First-principles data

crystal  space group  case  experiment  method  remark  IP [eV]
(110)-oriented β-zinc pyrovanadate surface  C2/m  thickness t = 10.1 Å  -  PBEsol  -  7.57
ordered GeS0.5Se0.5  P2_1/m  sheet, 1 layer thick  GeS0.5Se0.5 (alloy, Pnma): ionisation energy 5.6 eV (XPS)  PBE  -  4.61
LiSiNO  Pca21  (100) surface, 10.5 Å film  -  PBEsol  -  6.02
periclase (magnesium oxide)  -  (110) facet, thickness t = 16.5 Å  MgO (Fm-3m): ionisation energy 9.1 eV (UPS)  PBE+D3(BJ)  -  4.66
rhombohedral antimony selenide  -  sheet, 2 layers thick  Sb2Se3 (orthorhombic, Pbnm setting, Pnma): ionisation energy 5.13 eV ((100) face, XPS valence band edge and secondary electron cut-off)  LDA  -  5.54
(11-20)-oriented CuPt-ordered In0.5Ga0.5As surface  R3m  thickness t = 6.3 Å  -  LDA  -  5.04
(11-20)-oriented Bi2Ni2TiMg surface  R3m  thickness t = 8.6 Å  -  PBEsol  -  4.18
TiSnO4  I-4m2  (100) surface, 3.9 Å film  -  PBE  -  7.70
BiSb3Se2Te4  -  neutral missing selenium atom (next to 1 Bi and 5 Sb) in a sheet, simulation box of 20 atoms  -  HSE06@PBE  -  4.50
SnGeO4  Cmmm  (010) surface, 13.3 Å film  -  PBE  -  7.43
(010)-oriented InAlSc4N6 surface  Cmmm  thickness t = 6.7 Å  -  PBEsol  -  3.77
(010)-oriented Ga3As2Sb surface  Imm2  thickness t = 18.5 Å  -  PBE  -  4.53
tetragonal SrC2  I4/mmm  (110) surface, 8.7 Å film  -  PBEsol  -  4.60
(010)-oriented brookite titanium dioxide surface  -  thickness t = 9.2 Å  TiO2 (anatase, I41/amd): ionisation energy 7.3 eV (valence band maximum relative to vacuum)  WC  -  7.94
(110)-oriented zinc-blende boron phosphide surface  -  thickness t = 6.4 Å  -  LAK  -  6.09
cubic TiS2  Fd-3m  (001) surface, 9.6 Å film  -  PBE  -  5.94
(11-20)-oriented ordered Sn0.5Ge0.5 surface  R-3m  H-terminated 8.8 Å slab  -  r2SCAN  -  4.65
InGaPAs  P3m1  (11-20) surface, 6.2 Å film  -  PBE  -  5.38
(010)-oriented Pt2HfSe5Te surface  Cm  thickness t = 3.8 Å  -  PBEsol  -  5.45
(11-20)-oriented Ga2NP surface  P3m1  thickness t = 7.0 Å  -  PBEsol  -  5.33
Lu2O3 (lutetium oxide)  P-3m1  (0001) facet, thickness t = 11.3 Å  -  HSE06@PBE  -  7.99
rock-salt MgSe  Fm-3m  (001) surface, 8.2 Å film  -  PW91  -  5.35
stishovite (silica)  P4_2/mnm  (001) facet, thickness t = 6.7 Å  SiO2 (amorphous): ionisation energy 9.4 eV  PBEsol  -  6.83
InGaTe2  P63mc  sheet, 2 layers  -  r2SCAN+rVV10  doubtful  5.12